Crystal, Space group, System, Theory, Remark, Result, measured
orthorhombic HfMnP (hafnium manganese phosphide), Pnma, "j: 0.9, double counting: fixed, bands: pbesol, kelvin: 600", PBEsol+DMFT at 600 K with J = 0.9 eV and a fixed double counting, -, "proportion of states on the magnetic ions at the poorer edge of the DMFT band gap, defined as 0 if the gap is absent or set by a broad band 0.00 %", -
triclinic HAsO3(10-2), P-1, -, r²SCAN+rVV10, perhaps lowered by a distortion, surface energy σ 0.3 J/m², -
Si2BP, P2221, -, r²SCAN+rVV10, -, theoretical band gap Eg 0.1 eV, -
tetragonal Mn-Co-Al compound MnCoAl2(111), I4/mmm, -, r2SCAN, -, surface energy σ 1.9 J/m², -
Sr2FeO4, I4/mmm, -, r2SCAN, -, K0 125 GPa, -
hexagonal MgMn6P4 (magnesium manganese phosphide), P-6m2, -, r2SCAN, -, total magnetic moment per atom 0.0 μB per atom, -
MnPt, P4/mmm, -, PBEsol+DMFT at 600 K with a fixed double counting, -, "proportion of states on the magnetic ions at the poorer edge of the DMFT band gap, defined as 0 if the gap is absent or set by a broad band 0.00 %", -
B1 BaO, -, -, r²SCAN+rVV10, -, ΔHf -2.8 eV atom⁻¹, formation enthalpy = -548 kJ/mol (298.15 K)
sulvanite-type Cu3VTe4, P-43m, (100) surface, r²SCAN+rVV10, may be polar, surface energy σ 0.7 J/m², -
sarcopside-type Ni3(PO4)2(102), -, -, r²SCAN+U, -, surface energy σ 0.7 J/m², -
trigonal Sr2H3I, P-3m1, -, r2SCAN, -, K0 35 GPa, -
tetragonal Fe-Ir compound Fe2Ir3(001), I4/mmm, -, r2SCAN, -, work function Φ 5.2 eV, -
monoclinic NaAlMo2O8 (sodium aluminum molybdenum oxide), C2/c, -, r2SCAN, -, G-modulus 24 GPa; tensile modulus 60 GPa, -
CaFe2O4-type BaGd2O4, -, -, HSE06, -, theoretical band gap Eg 4.7 eV, -
cubic Sc12Co6Sb (scandium cobalt antimonide), Im-3, -, r2SCAN, -, average volume per atom 19 Å³ per atom, -
V5Ge3, I4/mcm, -, r2SCAN, -, maximum on-site magnetic moment 1.06 Bohr magnetons; μ0M 0.00 T; absolute DOS spin polarization at EF 0.00 %; energy of the lowest non-ferromagnetic order relative to the ferromagnetic state -21 meV per magnetic atom, -
gamma-Na2BeF4, -, -, r2SCAN, -, mass density 2.53 g cm⁻³; formation energy with respect to competing phases -30 meV per atom; E_coh per atom 4.60 eV atom⁻¹, density = 2.47 g/cm³
orthorhombic KY2CuS4 (potassium yttrium copper sulfide), Cmcm, -, HSE06, -, theoretical band gap Eg 1.9 eV, -
monoclinic LiH3As2O7, C2/m, -, r2SCAN, -, total magnetic moment per atom 0.0 μB per atom, -
tetragonal PrCrO4 (praseodymium chromium oxide), I4_1/amd, -, r²SCAN+U, -, average volume per atom 15 Å³ per atom, volume = 14.45 Å³/atom (diffraction)
monoclinic Y2IrO6 (yttrium iridium oxide), P2_1/c, -, r2SCAN, -, mass density 6.60 g cm⁻³; formation energy with respect to competing phases 38 meV per atom; E_coh per atom 6.05 eV atom⁻¹, -
orthorhombic ZrTaN3 (zirconium tantalum nitride), Pnma, "double counting: following, bands: pbesol, kelvin: 600", PBEsol+DMFT at 600 K, -, "proportion of states on the magnetic ions at the poorer edge of the DMFT band gap, defined as 0 if the gap is absent or set by a broad band 0.00 %", -
orthorhombic Y2TiO5, Pnma, -, HSE06, -, HSE06 Young's modulus 189 GPa; G-modulus 73.5 GPa; bulk modulus calculated with the HSE06 hybrid functional 148 GPa, -
orthorhombic Ca4Ga3Ge (calcium gallium germanide), Pmm2, -, r2SCAN, -, total magnetic moment per atom 0.0 μB per atom, -
hexagonal Nd5Ru19P12 (neodymium ruthenium phosphide), P-62m, -, r2SCAN, -, average volume per atom 15 Å³ per atom, -
GaGeO3, P-31m, -, AFQMC on the volume (with the RPA's size correction and r²SCAN's curve), -, B0 (AFQMC) 137.8 GPa; AFQMC equilibrium volume 12.42 Å³ per atom, -
Mg4ZnO5, I4/m, -, AFQMC on cohesion (against r²SCAN), -, AFQMC correction to the cohesive energy -0.05 eV atom⁻¹, -
Ni3Sn4, C2/m, "(11-1) surface, no spin", PBEsol, -, surface energy σ 1.2 J/m², -
Th3Bi2N2, C2/m, (001) surface, r2SCAN, -, surface energy σ 0.6 J/m², -
hexagonal Lu-Fe compound LuFe2, P6_3/mmc, -, r2SCAN, -, G-modulus 32 GPa; tensile modulus 87 GPa, -
tetragonal Mn-Sn compound MnSn4(112), I4/mmm, -, r²SCAN+rVV10, -, surface energy σ 0.7 J/m², -
orthorhombic HoAlO3 (holmium aluminum oxide), Pnma, -, DD-r²SCANH, 4f levels left out, theoretical band gap Eg 8.9 eV, -